CHGNet 0.3.0 (machine-learned potential) gives PdTe2 (P-3m1) (at 2 GPa) an average volume per atom of 24.3 Å3/atom. Experiment gives PdTe2 (P-3m1) at ambient pressure a volume of 23.90 Å³/atom (113 K, diffraction).
PBE+D3(BJ) predicts that BiSbTe3 (R3m, rhombohedral) ([1-100] axis strained uniaxially by -0.75%) has a unit cell dimension a of 4.308 angstrom, a unit-cell edge length c of 30.14 angstrom, a mass density of 7.304 g/cm3, a mean nearest-neighbour distance of 3.058 angstrom, a minimum first-shell distance around Sb of 3.007 angstrom and a maximum distance from Sb to its first-shell neighbors of 3.159 angstrom.
PBEsol predicts that Ba4ScSbTa2O12 (P4/mmm) (+2% uniaxial strain along [110]) has an electronic density of states near the Fermi level (within about 0.4 eV) of 0.127 states/eV per atom, an E_strain of 4.494 meV/atom and a tension-positive uniaxial stress of 4.903 GPa.
LDA predicts that B2CS (R3m, rhombohedral) has an average volume per atom of 8.8 Å3/atom.
GFN1-xTB (tight binding) gives TiSi4C5 (P3m1, trigonal) a CBM effective mass of 2.24 m_e.
PBEsol predicts that Pb2TiNbO6 (P4/mmm) has an average volume per atom of 12.6 Å3/atom.
PBE+D3(BJ) predicts that VSnS2Se2 (P3m1) (-1.6% biaxial strain in the (0001) plane) has a unit cell dimension a of 3.498 angstrom, a unit-cell edge length c of 11.71 angstrom, a mass density of 5.244 g/cm3, a mean nearest-neighbour distance of 2.507 angstrom, a minimum first-shell distance around Se of 2.546 angstrom and a maximum distance from Se to its first-shell neighbors of 2.642 angstrom.
PET-OMat-S (machine-learned potential) predicts that a two-dimensional structure of CoVS2Br2 (+2.25% in-plane biaxial strain) has an E_strain of 6.489 meV/atom and a mean in-plane 2D stress (positive = tensile) of 1.694 N/m.
MACE-MPA-0 (machine-learned potential) gives CdZnSn4O10 (Amm2, orthorhombic) a lowest Γ-point phonon frequency excluding acoustic modes (imaginary reported as negative) of 67.22 cm-1.
PBEsol gives NP-LaPtSn an average volume per atom of 23.4 Å3/atom. Measurements on it find a volume of 23.63 Å³/atom (diffraction).
PET-OMat-S (machine-learned potential) predicts that MnCo2 (Fd-3m, cubic) has a bulk modulus of 157 GPa.
rigid-ion Morse (force field) gives MnO (R-3m, rhombohedral) ([11-20] axis strained uniaxially by +2%) an average volume per atom of 11.0 Å3/atom. Experimentally, unstrained MnO (Fm-3m) has a volume of 10.97 Å³/atom (diffraction).
PBE+D3 gives As2SeTe2 (R-3m, rhombohedral) (remark: doubtful: the gap is so narrow that the bands may be inverted) a CBM effective mass of 0.07 m_e.
r2SCAN gives YInAl2N4 (Cm, monoclinic) a calculated lowest direct bandgap of 2.425 eV.
AM05 gives InAl5Sb6 (P31m, trigonal) a CBM effective mass of 0.15 m_e.
LAK gives TiMoPt4 (F-43m) a magnetic moment per atom of 0.38 Bohr magnetons per atom.
PBEsol predicts that Cd2Sn2S3Se (Pm, monoclinic) has a formation energy of -0.48 eV per atom.
r2SCAN gives Mg2TiSiO6 (R3, rhombohedral) (under biaxial strain of +1.6% in the (10-10) plane) a harmonic mean of the directional hole effective masses of 1.675 m_e, an E_strain of 4.984 meV/atom and a mean in-plane stress σ∥ (positive = tensile) of 5.551 GPa.
PBEsol gives ZrMoC2 (P4/mmm, tetragonal) a bulk modulus of 289 GPa.
PBEsol predicts that IrCoCu4Al6 (P2/m, monoclinic) (external pressure of 12 GPa) has an electronic density of states near the Fermi level (within about 0.4 eV) of 0.328 states/eV per atom.
PBE+U predicts that GdCuPt6O8 (Pm-3, cubic) has a unit cell dimension a of 5.849 angstrom.
PBE predicts that β′-CuZn has a mass density of 8.187 g/cm3, a mean nearest-neighbour distance of 2.570 angstrom, a unit cell dimension a of 2.968 angstrom and a mean distance between the copper site and the 8 closest atoms of 2.570 angstrom. Experimentally, CuZn (Pm-3m) has a density of 8.32 g/cm³ (zhanghengite, calculated from X-ray cell) and a = 2.959 Å (quoted from ICSD).
RPBE gives ScZnTlC2 (P-4m2, tetragonal) an average volume per atom of 18.4 Å3/atom.
PBEsol predicts that AuAgSn2 (P3m1, trigonal) has a formation energy of -0.13 eV per atom.
LDA gives a two-dimensional structure of BiSbS3 an ionization potential (IP) of 6.19 eV.
PBE predicts that Sc3Tl (Pm-3m, cubic) has a formation energy of -0.18 eV per atom.
r2SCAN gives HfZrTi2N4 (Cm, monoclinic) an electronic density of states near the Fermi level (within about 0.2 eV) of 0.385 states/eV per atom.
AM05 gives SiGe (R3m, rhombohedral) a formation energy of 0.02 eV per atom.
SevenNet-0 (machine-learned potential) predicts that ThNi2H2 (P6/mmm, hexagonal) (remark: without LO-TO splitting) has a highest optical phonon frequency at Γ of 777 cm-1.
PBEsol predicts that TiCoZn2 (P4/mmm, tetragonal) has an average volume per atom of 13.0 Å3/atom.
PBEsol predicts that In4P3As (Cm, monoclinic) (under biaxial strain of +0.5% in the (001) plane) has a CBM effective mass of 0.03 m_e.
revTPSS gives MgCd2ZnO4 (P3m1) a calculated lowest direct bandgap of 0.159 eV.